Calculated properties

monoclinic Sc₅S₆ [C2/m, monoclinic] by PBEsol (remark: without LO-TO splitting) -> top zone-centre optical mode 345 cm^-1
Cs4HgP2 [R-3m], (11-20) surface, 15.3 Å film by LDA -> VBM depth below vacuum 1.88 eV
ε-InSe [P-6m2], Rh substituting for Se (site 1 of 2), 1 in 16 by HSE06 (remark: doubtful) -> total spin moment per cell 0.500 Bohr magnetons, maximum local spin moment 0.039 Bohr magnetons
orthorhombic Mo₃GeSi₅ [Imm2, orthorhombic] by r²SCAN-L -> N(E) within ~0.2 eV of E_F 0.081 states/eV per atom
tetragonal AlHf₂Ge₄ [P4̄m2, tetragonal], Zn at the Al position, 25% Zn doping by PBEsol -> N(E) within ~0.4 eV of E_F 0.291 states/eV per atom
hexagonal ZnKSb [P6̄m2, hexagonal], (112̄0) slab, film thickness 6.7 Å by r²SCAN+SOC -> E_surf 0.47 J m⁻²
orthorhombic VSr₃N₃ [Cmcm, orthorhombic], neutral vanadium vacancy, 28-site supercell by HSE06 -> total spin moment per cell 3 Bohr magnetons, maximum local spin moment 0.588 Bohr magnetons
MoCo2, (001) film, about 8 Å thick ({0001} on the underlying hexagonal axes), with Al for the outermost Co by HISS -> N(E) within ~0.2 eV of E_F 0.378 states/eV per atom, spin polarization near the Fermi level -16.29 %, maximum local spin moment 1.905 Bohr magnetons
orthorhombic GeSi₄O₁₀ [F222, orthorhombic], neutral O vacancy (site 2 of 3), 30-site supercell by DD-RSH-CAM -> calculated widest band gap in the vicinity of the Fermi level 9.870 eV, calculated gap between the highest occupied and lowest unoccupied levels 9.870 eV
In4AlAs3Sb2 [R3m], (11-20) surface, 4.4 Å film by r²SCAN -> VBM depth below vacuum 5.31 eV
tausonite (strontium titanate), Te at the Ti position, substituted fraction x = 1/7 by HSE06 (remark: doubtful) -> calculated widest band gap in the vicinity of the Fermi level 1.867 eV; vs experiment: SrTiO3 (Pm-3m): band gap = 3.26 eV (an indirect gap, at a low temperature, by optical absorption, on a single crystal)
triclinic In₅Cu₁₀B₅Se₁₈Br₂ [P1, triclinic], pair in the middle configuration by CAM-B3LYP -> calculated widest band gap in the vicinity of the Fermi level 3.773 eV, calculated gap between the highest occupied and lowest unoccupied levels 3.773 eV